Calculated properties

* InSbS₂ [P2/m]: PET-MAD-S 1.6 (machine-learned potential) mean atomic volume 25.8 Å^3/atom
* TiIrRhIn [I-4m2]: PBEsol mean atomic volume 15.3 Å^3/atom
* Tl₄Fe₃Mn₂ [P-3m1], at 12 GPa: HSE06 mean atomic volume 16.7 Å^3/atom
* SnAlPt₂Ca [P4/nmm], +2% uniaxial strain along [110]: vdW-DF3-opt2 mean atomic volume 20.3 Å^3/atom
* Co2NiAl5 [I4mm], +2.4% uniaxial strain along [100]: vdW-DF3-opt2 mean atomic volume 12.6 Å^3/atom
* NbF₅ (niobium(V) fluoride) [P4/n]: HSE06+D3 mean atomic volume 14.5 Å^3/atom [observed: NbF5 (C2/m): volume = 14.72 Å³/atom (diffraction)]
* BiTiCa₂O₆ [R3]: r2SCAN mean atomic volume 13.2 Å^3/atom
* WMoV₉ [Cm]: SG4 mean atomic volume 13.5 Å^3/atom
* Li₂Si₃O₇ (lithium trisilicate) [Pbcm], +1.6% uniaxial strain along [100]: r2SCAN mean atomic volume 12.0 Å^3/atom [observed: unstrained Li2Si3O7 (Pbcm): volume = 11.95 Å³/atom (298 K, diffraction)]
* IrFe₅ [Cmmm], at 7.5 GPa: PBEsol mean atomic volume 11.4 Å^3/atom
* WZrGe [P4/nmm]: PBEsol mean atomic volume 17.4 Å^3/atom
* Lu₄P₃Bi [Pm-3m]: MACE-MPA-0 (machine-learned potential) mean atomic volume 23.1 Å^3/atom
* NiPd₄Mn [P-1]: PBEsol mean atomic volume 13.7 Å^3/atom
* β-HgS [F-43m], -3.6% uniaxial strain along [111]: r2SCAN mean atomic volume 25.8 Å^3/atom [observed: unstrained HgS (F-43m): volume = 25.05 Å³/atom (diffraction)]
* InSiTe₃ [P-31m]: r2SCAN+D3(BJ) mean atomic volume 31.3 Å^3/atom
* BiSF [P6₃mc]: LDA mean atomic volume 20.7 Å^3/atom
* PbPtMgLi [F-43m]: MACE-MPA-0 (machine-learned potential) mean atomic volume 18.1 Å^3/atom
* In₅AlP₄Bi₂ [P3m1]: rVV10 mean atomic volume 29.8 Å^3/atom
* CuPtBa₂ [R3m]: HSE06 mean atomic volume 37.9 Å^3/atom
* KBa2O6I [Fm-3m]: LDA mean atomic volume 15.4 Å^3/atom
* NbSrNO₂ [P4/mmm]: r2SCAN mean atomic volume 13.2 Å^3/atom
* MgGeO₃ (magnesium metagermanate) [R3]: HSE06 mean atomic volume 9.5 Å^3/atom [observed: MgGeO3 (C2/c): volume = 10.88 Å³/atom (293 K, diffraction)]
* Zr₃HfBa₆O₁₄ [Amm2]: MACE-MPA-0+D3(BJ) (machine-learned potential) mean atomic volume 16.3 Å^3/atom
* Pt5NiZn4 [P4/mmm]: PBEsol mean atomic volume 13.7 Å^3/atom